Calculated properties

compound & space group & case & method & average volume per atom [A^3/atom] & measured \\
\hline
Ti$_3$C$_2$Si MAX phase & - & at 6 GPa & PBEsol & 11 & Ti3C2Si (P63/mmc) at ambient pressure: volume = 11.96 Å³/atom (diffraction) \\
RuCoGe2Si2 & R-3m & - & r2SCAN & 15 & - \\
AgAl$_2$S$_4$ & P$\bar{4}$2m & - & HSE06 & 22 & - \\
CoO$_{6}$Sr$_{2}$Ta & Fm-3m, #225 & - & r2SCAN & 12 & - \\